First-principles data

* potassium bismuth oxide (KBiO2) (R-3m): MACE-MPA-0 (machine-learned potential) atomic volume 18.2 Å^3/atom [expt.: KBiO2 (C2/c): volume 18.92 Å³/atom (diffraction)]
* barium tin titanium oxide (Ba2SnTiO6) (P4mm): SevenNet-0 (machine-learned potential) atomic volume 14.1 Å^3/atom
* BaSrZrNbO6 (P4mm), +2.4% biaxial strain in the (100) plane: DFT (PBE) atomic volume 14.8 Å^3/atom
* CdGeAs2 (Fdd2): DFT (PBE) atomic volume 26.3 Å^3/atom
* ordered Ta0.5Nb0.5N (C2/m), at 3 GPa: MACE-MPA-0 (machine-learned potential) atomic volume 11.2 Å^3/atom
* ordered In0.5Ga0.5Te (R3m): PET-OMAD-S+D3(BJ) (machine-learned potential) atomic volume 30.1 Å^3/atom
* In2GaAlN4 (P3m1): DFT (PBE) atomic volume 13.6 Å^3/atom
* Sc6GaTe2 (P-62m): SevenNet-l3i5 (machine-learned potential) atomic volume 22.8 Å^3/atom
* ordered MoS1.5Te0.5 (P-6m2), -2% (0001) biaxial strain: MACE-MPA-0+D3(BJ) (machine-learned potential) atomic volume 18.5 Å^3/atom
* Fe3Pt intermetallic (Pm-3m): PW91 (remark: doubtful) atomic volume 11.7 Å^3/atom
* scandium gallium aluminum phosphide (ScGaAl2P4) (P4/mmm), +1% (001) biaxial strain: r2SCAN meta-GGA atomic volume 17.3 Å^3/atom
* CuAu-type In0.5Ga0.5P, -1.5% (001) biaxial strain: DFT (PBE) atomic volume 23.2 Å^3/atom
* Pt3Hg intermetallic (Pm-3m), +1.6% (111) biaxial strain: PET-OMAD-S (machine-learned potential) atomic volume 16.2 Å^3/atom
* Cd3SeTe2 (Imm2), +1.5% (001) biaxial strain: PET-OMat-S+D3(BJ) (machine-learned potential) atomic volume 32.8 Å^3/atom
* ordered Sn0.125Ge0.125Si0.75 (P1): PET-OMat-S (machine-learned potential) atomic volume 22.5 Å^3/atom
* calcium zirconium iridium silicide (CaZrIr6Si4) (P6/mmm): PET-OMat-S (machine-learned potential) atomic volume 16.2 Å^3/atom